Calculated properties

WSnS2Se2 (P3m1) by rev-vdW-DF2 -> V/N 21.5 Å³/atom
Hf4CN (I-4m2, No. 119) by GGA-PBEsol -> V/N 15.7 Å³/atom
iron monoantimonide (FeSb) (P6_3/mmc, No. 194), spin-restricted by GGA-PBE -> V/N 17.1 Å³/atom
Cs3AuSe (P63/mmc) by r²SCAN -> V/N 55.4 Å³/atom
rhombohedral dibismuth triselenide by LDA -> V/N 27.3 Å³/atom [experiment: volume = 28.38 Å³/atom (diffraction)]
Al4As3Sb (Cm, No. 8) by GGA-PBEsol -> V/N 24.4 Å³/atom
ScMnNi4In2 (R-3m, No. 166), +0.75% equibiaxial strain in (0001) by MACE-MPA-0 (machine-learned potential) -> V/N 14.9 Å³/atom
InGa7Se7S (P3m1, No. 156) by PBE+D3(BJ) -> V/N 24.7 Å³/atom
TiCoGa5 (P4/mmm, No. 123), +1% uniaxial strain parallel to [001] by rev-vdW-DF2 -> V/N 15.4 Å³/atom
GeSi7 (P-43m), -2.25% biaxial strain in the (001) plane by PET-OMat-S (machine-learned potential) -> V/N 20.2 Å³/atom
TaHfPt2Te8 (P2/m, No. 10) by AM05 (remark: doubtful: it relaxed to a cell whose proportions differ from the given one's by over 8%) -> V/N 27.8 Å³/atom
IrPd2NiSi2 (P3m1, No. 156) by PET-OMat-S (machine-learned potential) -> V/N 14.4 Å³/atom
scandium orthoaluminate (ScAlO3) (R3c, No. 161) by PET-MAD-S 1.6 (machine-learned potential) -> V/N 9.8 Å³/atom [experiment: ScAlO3 (Pnma): volume = 9.30 Å³/atom (diffraction)]
1:2 ordered perovskite barium magnesium niobium oxide, pressure: 5 GPa by PET-OMat-S (machine-learned potential) -> V/N 13.8 Å³/atom [experiment: Ba3MgNb2O9 (P-3m1) at ambient pressure: volume = 13.65 Å³/atom (diffraction)]
SrCaTi2O6 (I-42m, No. 121) by rigid-ion Morse (force field) -> V/N 11.7 Å³/atom
Rb4GeS4 (P-43m, No. 215), -4.5% equibiaxial strain in (001) by GGA-PBEsol -> V/N 29.5 Å³/atom
Zr3Mn3Bi2 (R32, No. 155) by SevenNet-0 (machine-learned potential) -> V/N 19.7 Å³/atom
CdNi4O7 (C2/c, No. 15) by PBE+U -> V/N 13.2 Å³/atom
hexagonal tungsten silicide by WC -> V/N 13.5 Å³/atom [experiment: WSi2 (I4/mmm): volume = 13.48 Å³/atom (diffraction)]
Li2SiO3 (Cmc21) by MACE-MPA-0 (machine-learned potential) -> V/N 10.2 Å³/atom [experiment: volume = 9.83 Å³/atom (298 K, diffraction)]
SiTa (I-4m2, No. 119) by GGA-PBE -> V/N 16.8 Å³/atom
In6P2AsSb3 (Pmm2) by PET-OMAD-S (machine-learned potential) -> V/N 30.2 Å³/atom
Ge4SSe3 (Pm, No. 6), -2.4% equibiaxial strain in (001) by rev-vdW-DF2 -> V/N 22.1 Å³/atom
LiAuF2 (P4/mmm, No. 123) by GGA-PBE -> V/N 17.3 Å³/atom